Calculated properties

According to DFT (PBEsol), Heusler LiNi2Sn (remark: the lattice has imaginary phonons at 295 K in one or more functionals) has a unit-cell parameter a of 5.9166 Å. Experiment gives LiNi2Sn (Fm-3m) a = 5.963 Å (diffraction).
According to DFT (LDA), Pca2₁ HfO2 with 12.5% Cr on cation sites, compensated by vacancies on 3.12% of O sites (σ = 0, single SQS configuration, Hf28Cr4O62) (remark: not checked against measurements) has an a lattice parameter of 5.151 Å, a lattice parameter b of 4.947 Å and a lattice parameter c of 4.993 Å.